First-principles data

[hybrid DFT (HSE06)] PbMgSSe (space group R-3m): volume per atom = 23.3 A^3/atom
[vdW-DF3-opt2] C7H9N (space group Fdd2), at 1.5 GPa: volume per atom = 8.0 A^3/atom [experiment: C7H9N (Fdd2) at ambient pressure: volume 9.48 Å³/atom (120 K, diffraction)]
[MEAM (force field)] Pt7Cu (space group Fm-3m), +1% biaxial strain in the (001) plane: volume per atom = 14.8 A^3/atom [experiment: unstrained Pt7Cu (Fm-3m): volume 14.77 Å³/atom (diffraction)]
[PBEsol+D3] La2AsN (space group P4/mmm): volume per atom = 23.4 A^3/atom
[rMS-RPBEl] AlGa4NP4 (space group R3m), -3% (0001) biaxial strain: volume per atom = 17.7 A^3/atom
[OFR2] rutile-type WO2, +1% (100) biaxial strain: volume per atom = 11.1 A^3/atom [experiment: unstrained WO2 (P21/c): volume 11.09 Å³/atom (diffraction)]
[DFT (PBEsol)] NbCo6Ti5 (space group Cmmm): volume per atom = 12.9 A^3/atom
[PET-OMat-S (machine-learned potential)] As2S2Se (space group Immm): volume per atom = 22.5 A^3/atom
[rev-vdW-DF2] W2Mo2S5Te3 (space group P3m1), uniaxial [11-20] strain of -1.6%: volume per atom = 20.2 A^3/atom
[PET-OMat-S (machine-learned potential)] Sr2Cr3O3S2 (space group Pbam): volume per atom = 16.3 A^3/atom
[DFT-LDA] HfNbMnFe (space group F-43m): volume per atom = 13.8 A^3/atom
[vdW-DF-cx] HfNbN (space group P4/nmm): volume per atom = 13.9 A^3/atom
[DFT (PBEsol)] AlB2-type MoB2, -1.5% (11-20) biaxial strain: volume per atom = 8.4 A^3/atom [experiment: unstrained MoB2 (P6/mmm): volume 8.27 Å³/atom (diffraction)]
[DFT (PBEsol)] Mo3MnIn2C2 (space group P3m1): volume per atom = 13.8 A^3/atom
[DFT (r2SCAN)] Ba2BiNbO6 (space group C2/m): volume per atom = 15.8 A^3/atom
[AM05] Cd6S2SeTe3 (space group Cm): volume per atom = 30.6 A^3/atom
[HSE06+D3] C38H22 (space group P2_1/c), at a pressure of 2 GPa: volume per atom = 9.2 A^3/atom [experiment: C38H22 (P21/c) at ambient pressure: volume 10.64 Å³/atom (173 K, diffraction)]
[DFT (r2SCAN)] Ba2PbBr3I3 (space group P-6): volume per atom = 36.0 A^3/atom
[PET-OMat-S (machine-learned potential)] Au5Zn3 (space group P4/mmm), at 20 GPa: volume per atom = 14.7 A^3/atom
[DFT (r2SCAN)] PbCd3SeTe3 (space group Pmm2), +0.5% (001) biaxial strain: volume per atom = 36.5 A^3/atom
[PET-OMAD-S (machine-learned potential)] Na3BrI2 (space group Imm2): volume per atom = 40.7 A^3/atom
[r2SCAN+D3(BJ)] V4TiC5 (space group R-3m), +2% (0001) biaxial strain: volume per atom = 9.3 A^3/atom
[optPBE-vdW] RhCu (space group I4_1/amd): volume per atom = 13.3 A^3/atom
[PET-OMat-S+D3(BJ) (machine-learned potential)] CdSnO2 (space group Pmm2), at a pressure of 4 GPa: volume per atom = 15.8 A^3/atom